Crystal  Space group  System  Method  Remark  Result  lab value
wurtzite gallium arsenide  -  -  PW91  -  bulk modulus 61 GPa  GaAs (F-43m): bulk modulus = 75.5 GPa
Si2GeO6  C2, No. 5  +0.8% equibiaxial strain in (001)  PET-OMat-S (machine-learned potential)  -  total energy per atom referenced to zero strain 0.447 meV atom⁻¹; average in-plane normal stress (+ tensile, − compressive) 0.654 GPa  -
Sr2GaTaO6  Fm-3m  -  r²SCAN  -  computed direct gap E_g,dir 4.541 eV  -
Cr3Si-type trimolybdenum silicide  -  +3% shear, axes [110] and [001]  GGA-PBEsol  -  total energy per atom referenced to zero strain 4.899 meV atom⁻¹; shear stress 3.605 GPa  -
ordered AgTa0.5Nb0.5O3  R3, No. 146  -1.5% equibiaxial strain in (0001)  GGA-PBEsol  -  out-of-plane strain ε_⊥ for the (0001) orientation 1.712 %  -
GeSiCSn  P3m1, No. 156  -1% equibiaxial strain in (0001)  MACE-MPA-0 (machine-learned potential)  -  volume per atom 18.5 Å^3/atom  -
B2NP  P3m1, No. 156  -  GGA-PBEsol  doubtful: it includes the strain energy of another functional's geometry  heat of formation -0.34 eV atom⁻¹  -
B2 CaTl  -  +1.12% shear, axes [001] and [110]  PET-OMat-S (machine-learned potential)  -  total energy per atom referenced to zero strain 0.336 meV atom⁻¹; shear stress 0.314 GPa  -
RhNi2Cu2  I4/mmm  -  GGA-PBE  doubtful: it includes the strain energy of another functional's geometry  heat of formation 0.10 eV atom⁻¹  -
hafnium germanate (HfGeO4)  P-421m, No. 113  -  LDA  -  computed electronic band gap 2.12 eV  -
ordered In0.5Ga0.5N  Cm, No. 8  (010)-plane biaxial strain: -2.25%, cell clamped out of plane  LDA  -  computed direct gap E_g,dir 0.834 eV  In0.5Ga0.5N (alloy, wurtzite, P63mc): band gap = 1.75 eV (film, 295 K, optical absorption)
VFe2Be  Fm-3m, No. 225  at the lattice parameters of VFe2Al  GGA-PBE  -  electronic density of states near the Fermi level (within about 0.2 eV) 0.806 states/eV per atom; average v_F 2.129 10⁵ m/s; spin polarization near E_F -82.85 %; largest on-site spin moment 0.708 Bohr magnetons  -
Ni3Ag3Sn2  P-4m2  -  GGA-PBE  -  heat of formation 0.01 eV atom⁻¹  -
PtNiTe2  R3m  +1.6% biaxial strain in the (0001) plane  PET-OMAD-S (machine-learned potential)  -  volume per atom 21.1 Å^3/atom  -
LuBi2N3  Immm, No. 71  -  r²SCAN  -  computed electronic band gap 0.15 eV  -
Ge3Si5  Amm2  -2% biaxial strain in the (100) plane  GGA-PBEsol  without LO-TO splitting  maximum zone-center phonon frequency (no LO-TO splitting) 505 cm⁻¹  -
wurtzite gallium nitride  P63mc, No. 186  -1.5% equibiaxial strain in (11-20)  GGA-PBEsol  -  volume per atom 11.3 Å^3/atom  unstrained GaN (P63mc): volume = 11.52 Å³/atom (diffraction)
Ba2ZrSnO6  Fm-3m, No. 225  -  GGA-PBE  -  heat of formation -2.76 eV atom⁻¹  -
ordered ScGa0.5Al0.5O3  P-6m2, No. 187  -0.75% strain applied along the [1-100] axis  r²SCAN  -  hole effective mass (harmonic mean over directions) 1.205 mₑ; total energy per atom referenced to zero strain 0.433 meV atom⁻¹; uniaxial stress σ (positive in tension) -1.741 GPa  -
Ti4C3N  R-3m  +1.5% biaxial strain in the (0001) plane, other dimensions held  GGA-PBE  -  electronic density of states near the Fermi level (within about 0.2 eV) 0.204 states/eV per atom; total energy per atom referenced to zero strain 8.567 meV atom⁻¹; average in-plane normal stress (+ tensile, − compressive) 9.113 GPa  -
Cu6SeS5  P3m1  +1.5% shear strain between [0001] and [1-100]  GGA-PBEsol  -  electronic density of states near the Fermi level (within about 0.4 eV) 0.307 states/eV per atom; total energy per atom referenced to zero strain 0.124 meV atom⁻¹; shear stress 0.171 GPa  -
tantalum pentoxide (Ta2O5)  Pmm2, No. 25  -  SevenNet-l3i5 (machine-learned potential)  doubtful  heat of formation -2.80 eV atom⁻¹  Ta2O5 (phase not stated): formation enthalpy = -2100 kJ/mol (298 K)
RuCoNiAl6  P3m1, No. 156  -  GGA-PBEsol  -  ρ_calc 4.577 g/cm3; average distance from each atom to its closest neighbor 2.434 Å; unit-cell parameter a 4.021 Å; unit-cell parameter c 9.860 Å; mean first-shell distance at the Al site 2.651 Å  -
wurtzite zinc telluride  -  uniaxially strained by -3% along [0001], zero transverse strain  HSE06@PBE  -  computed direct gap E_g,dir 2.095 eV  ZnTe (P63mc): band gap = 2.3 eV (nanostructure, micro-photoluminescence of single nanowires at room temperature)
MgIn2Si2  P4mm  -  GGA-PBEsol  -  heat of formation 0.35 eV atom⁻¹  -
WSSe  -  isolated sheet, strained -0.8% along both in-plane axes  r²SCAN  -  total energy per atom referenced to zero strain 2.269 meV atom⁻¹; avg. in-plane σ_2D (tension > 0) -1.433 N/m  -
lutetium oxide (Lu2O3)  R-3, No. 148  -  r2SCAN+D3(BJ)  -  G_VRH 76.82 GPa; isotropic Young's modulus in the Voigt–Reuss–Hill (VRH) scheme 194.0 GPa; elastic tensor component C11 296.3 GPa; elastic tensor component C12 115.2 GPa; elastic tensor component C13 70.22 GPa  Lu2O3 (Ia-3): Young's modulus = 178 GPa (ceramic); Lu2O3 (Mn2O3 type, Ia-3): shear modulus = 69.31 GPa (polycrystal, 293 K, 96% dense, resonance)
CdGe2SiTe5  P3m1  -  rev-vdW-DF2  -  unit-cell parameter a 4.134 Å; unit-cell parameter c 16.45 Å; ρ_calc 6.298 g/cm3; average distance from each atom to its closest neighbor 2.884 Å; shortest Si–neighbor distance in the first coordination shell 2.782 Å; maximum first-shell Si–neighbour separation r_max 3.017 Å  -
PbCdSSe  R3m, No. 160  -  LDA (VWN)  -  electron effective mass m* 0.20 mₑ  -
Sr2HfRuO6  C2/m, No. 12  +0.5% equibiaxial strain in (100)  GGA-PBEsol  -  unit-cell parameter a 9.747 Å; b 5.654 Å; unit-cell parameter c 5.701 Å; ρ_calc 7.161 g/cm3; average distance from each atom to its closest neighbor 2.101 Å; shortest O–neighbor distance in the first coordination shell 1.969 Å  -
AgCuO  Cmme, No. 67  +3.6% strain applied along the [001] axis  GGA-PBE  -  volume per atom 15.9 Å^3/atom  -
tantalum nitride (TaN)  I41md, No. 109  -2% equibiaxial strain in (001)  GGA-PBE  -  computed direct gap E_g,dir 1.049 eV  -